First-principles data

Compound	Space group	System	Method	Remark	Result	experiment
Si2Sb2Te3Se3	P1	-	optB86b-vdW	-	E_f -0.21 eV per atom	-
Hg3I2Te2	I2_13	-	vdW-DF-cx	-	G_VRH 5.12 GPa; modulus of elasticity (Hill average) 14.30 GPa; C44 11.58 GPa	-
O4WZn2	C2/c	-	GGA-PBEsol	-	average volume per atom 13.3 Å³ per atom	-
palladium (Pd)	-	+0.8% uniaxial strain along [111]	r²SCAN	-	unit-cell edge length a 3.912 Å; crystallographic density D_x 11.81 g/cm^3; mean NN distance 2.756 Å; minimum first-shell coordination distance d_min of Pd 2.756 Å; longest Pd bond length in the first coordination shell 2.776 Å; average lateral strain -0.271 %	unstrained Pd (Fm-3m): density 12.02 g/cm³ (at STP); unstrained Pd (fcc, Fm-3m): a = 3.891 Å (powder, 298 K, X-ray diffraction)
InLaSrZn	F-43m	on the lattice of CaLaZnIn	MS-PBEl	-	density of states within about 0.2 eV of the Fermi energy 0.645 states/eV per atom; Fermi-surface average of v_F 3.406 10⁵ m/s	-
C5Zr4	I4/m	-	GGA-PBEsol	-	lowest ω_opt(Γ) (< 0 if imaginary) 180.0 cm-1	-
CuMnP4	P2/m	-	SevenNet-l3i5 (machine-learned potential)	-	E_f -0.29 eV per atom	-
silicon(IV) bromide (SiBr4)	I-43m	-	r2SCAN+D3(BJ)	-	average volume per atom 39.0 Å³ per atom	SiBr4 (P21/c): volume 33.91 Å³/atom (147 K, diffraction)
Ag2Al	Cm	-	GGA-PBEsol	-	average volume per atom 16.2 Å³ per atom	-
WO3	Pm-3m	+1.2% biaxial strain in the (111) plane	SevenNet-l3i5 (machine-learned potential)	-	lowest ω_opt(Γ) (< 0 if imaginary) -131.5 cm-1	-
VSnTaS6	P3m1	-	r2SCAN+rVV10	-	density of states within about 0.2 eV of the Fermi energy 0.357 states/eV per atom; spin polarisation in the vicinity of the Fermi level 47.35 %; largest on-site spin moment 1.281 μ_B	-
Bi4MgO8	P-1	+2% biaxial strain in the (001) plane, other dimensions held	HSE	-	calculated VBM–CBM gap 1.95 eV	-
N2PRb	Fd-3m	-	GGA-PBEsol	-	unit-cell edge length a 7.492 Å; crystallographic density D_x 4.562 g/cm^3; mean NN distance 1.993 Å	-
Ag3BiS4	I-42m	-	r²SCAN	-	average volume per atom 24.9 Å³ per atom	-
HfRh3Ti2	P4/mmm	-	HSEsol	-	average volume per atom 15.1 Å³ per atom	-
Au3BaSi	R3m	-	PBEsol+SOC	doubtful: it includes the strain energy of another functional's geometry	E_f -0.55 eV per atom	-
Hg2MgTe6Zn3	P3m1	-	PET-OMAD-S+D3(BJ) (machine-learned potential)	-	C44 11.01 GPa; ν (Hill average) 0.367; longitudinal wave speed c_L in a polycrystal 3.201 km/s; transverse wave speed c_T in a polycrystalline solid 1.469 km/s; Debye temperature from elastic wave velocities 158.9 K	-
BiCO3	R-3m	-	DFT-LDA	without LO-TO splitting	highest optical phonon frequency at Γ 1500 cm-1	-
Be2ZnCdS4	Pc	-	HSE	-	E_f -1.01 eV per atom	-
Cu2GaSi	P4/mmm	-	PET-OMat-S (machine-learned potential)	-	E_f 0.08 eV per atom	-
Al2FeMn	P4/mmm	-1% biaxial strain in the (100) plane	r²SCAN	-	magnetic moment per atom 1.29 Bohr magnetons per atom	unstrained Al2FeMn (alloy, Pm-3m): saturation moment per atom 0.4725 μB (5 K, vibrating sample magnetometry)
L12 GaPt3	-	-	PET-MAD-S 1.6 (machine-learned potential)	-	E_f -0.47 eV per atom	formation enthalpy -165 kJ/mol (powder, direct synthesis calorimetry at 1373 K)
AcLuNa2S4	P2/m	on the lattice of Na2AcLuSe4	HSE	-	calculated minimum direct band gap 3.639 eV	-
ordered Ba0.5Sr1.5H3Br	Cm	-	GGA-PBEsol	-	ε_s 11.3	-